Simulation summary

formula, symmetry, system, functional, remark, result, lab value
Cl₂Li₅N, R3̄m, -, r²SCAN, -, crystal density 1.84 g/cm^3; signed distance to the hull of all other phases (positive above) 0 meV atom⁻¹; atomisation energy per atom 3.18 eV atom⁻¹, -
LiFeCr4Se8, F-43m, -, r²SCAN, -, crystal density 5.14 g/cm^3; signed distance to the hull of all other phases (positive above) -20 meV atom⁻¹; atomisation energy per atom 3.73 eV atom⁻¹, -
Li₂SnZn, F4̄3m, -, r²SCAN, -, E_f -0.36 eV atom⁻¹, -
As₂MgMn₃, P4/nmm, -, r²SCAN, -, V/N 16.6 Å3/atom, -
Ag₃Au₃K₂S₄, P3̄m1, -, r²SCAN, -, V/N 27.1 Å3/atom, -
CaCu5-type lanthanum pentanickel, P6/mmm, -, PBEsol, -, V/N 13.7 Å3/atom, volume = 14.46 Å³/atom (diffraction)
F₆NaV₂, P3̄1m, -, r2SCAN+rVV10, -, crystal density 3.52 g/cm^3; atomisation energy per atom 5.01 eV atom⁻¹, -
strontium metasilicate (SrSiO₃), P2₁/c, -, r²SCAN, -, crystal density 3.71 g/cm^3; atomisation energy per atom 6.22 eV atom⁻¹, SrSiO3 (hexagonal SrSiO3): density = 3.65 g/cm³ (single crystal)
Hf₅Se₁₂Sn₂, C2/m, -, r2SCAN+rVV10, -, V/N 27.8 Å3/atom, -
lithium orthoplumbate (Li₄PbO₄), Cmcm, -, r²SCAN, -, V/N 10.9 Å3/atom, volume = 10.99 Å³/atom (diffraction)
MnO₂Rb, Cmcm, -, r2SCAN+U+rVV10, -, E_f -1.86 eV atom⁻¹, -
FeLiO₄Ru, Cm, -, r2SCAN+U, -, E_f -1.61 eV atom⁻¹, -
FeO₂Tl, I4̄2d, -, r2SCAN+U, -, calculated minimum direct band gap 2.66 eV, -
BaCaP2S6, P-1, -, PBE, -, total magnetic moment per atom 0.00 Bohr magnetons per atom, -
InLiSe₄Zn₂, I4̄2m, -, G0W0 with the Wannier-Mott model (from r2SCAN), with the Wannier-Mott model standing in for that equation, calculated optical bandgap at the G0W0/BSE level 2.81 eV, -
CoMnTe, F4̄3m, -, r²SCAN, -, crystal density 8.03 g/cm^3; atomisation energy per atom 3.56 eV atom⁻¹; DOS at the Fermi level 0.415 per eV per atom, -
CLa₂Li₂S₂, R3̄m, -, PBE, -, total magnetic moment per atom 0.00 Bohr magnetons per atom, -
B₄Re₂ScW₃, Pmmm, -, r²SCAN, -, crystal density 14.59 g/cm^3; atomisation energy per atom 7.20 eV atom⁻¹; DOS at the Fermi level 0.398 per eV per atom, -
vanadium oxydibromide (VOBr₂), Imm2, -, r2SCAN+rVV10, -, V/N 21.1 Å3/atom, -
Ba₃O₃Si, P4/nbm, -, r²SCAN, -, ε_elec from r2SCAN 6.62, -
GeO₅PbTi, Fmmm, start: r²SCAN, GW (G₀W₀@r2SCAN), -, calculated band-gap energy 4.77 eV, -
B₂P₃, Cmc2₁, -, r2SCAN+rVV10, -, V/N 13.3 Å3/atom, -
SrMgSn, P63mc, -, optB86b-vdW, -, E_f -0.58 eV atom⁻¹, -
Chevrel-phase Mo₆S₈Tl, -, -, r²SCAN, -, crystal density 5.82 g/cm^3; signed distance to the hull of all other phases (positive above) 35 meV atom⁻¹; atomisation energy per atom 4.72 eV atom⁻¹; DOS at the Fermi level 0.61 per eV per atom, -